DFT results

Formula, Symmetry, Case, Theory, Result, measured
NaIF2, "R-3m, rhombohedral", -, DFT (PBEsol), atomic volume 22.4 Å3/atom, -
GeY2Sb2Te7, "P3m1, trigonal", +3% biaxial strain in the (0001) plane, HSE06@PBE, calculated smallest direct gap 0.683 eV, -
B20 MnSi, -, -, PET-OMat-S (machine-learned potential), E_form -0.49 eV per atom, "formation enthalpy = -60.2 kJ/mol, or -0.312 eV/atom"
Sc3Al2InN6, "P1, triclinic", P1 order, DFT (PBEsol), directionally averaged hole effective mass (harmonic mean) 0.508 m0; energy difference ΔE with respect to the Cm ordered configuration -3.696 meV atom⁻¹, -
CdZnNb2S7, "C2, monoclinic", -, PBE0@PBE, calculated smallest direct gap 2.288 eV, -
Hf3Ti2Ga3, "P63/mcm, hexagonal", -1.6% biaxial strain in the (0001) plane, DFT (PBEsol), "near-Fermi-level density of states (DOS, window half-width ≈ 0.4 eV) 0.808 states/eV per atom; near-E_F spin polarization -3.67 %; largest local spin magnetic moment μ_spin 0.237 μB; ΔE vs. the undeformed cell 9.260 meV atom⁻¹; average in-plane stress (σ_xx + σ_yy)/2 (tensile > 0) -5.579 GPa", -
Ba2ZnBiSb, Ima2, +1.2% biaxial strain in the (100) plane, DFT-LDA, calculated smallest direct gap 0.521 eV, -
ZnF2, "P6222, hexagonal", -, CHGNet 0.3.0 (machine-learned potential), atomic volume 22.4 Å3/atom, "ZnF2 (P42/mnm): volume = 11.56 Å³/atom (293 K, diffraction)"
berthierite (FeSb2S4), "Pnma, orthorhombic", +1.2% biaxial strain in the (001) plane, r2SCAN meta-GGA, atomic volume 20.6 Å3/atom, unstrained FeSb2S4 (Pnma): volume = 21.77 Å³/atom (diffraction)
KHF2, "I4/mcm, tetragonal", "+2.4% biaxial strain in the (110) plane, other dimensions held", DFT-LDA, average nearest-neighbor distance 1.530 Å; shortest K nearest-neighbour distance 2.682 Å; longest K–X distance (X = first-shell neighbor) 2.702 Å, -
Fe3Co2Cu7, P-4m2, -, DFT (PBE), "near-Fermi-level density of states (DOS, window half-width ≈ 0.4 eV) 0.878 states/eV per atom; near-E_F spin polarization -62.76 %; largest local spin magnetic moment μ_spin 2.640 μB", -
Ta4BC, "I422, tetragonal", -, optB88-vdW, "near-Fermi-level density of states (DOS, window half-width ≈ 0.4 eV) 0.437 states/eV per atom", -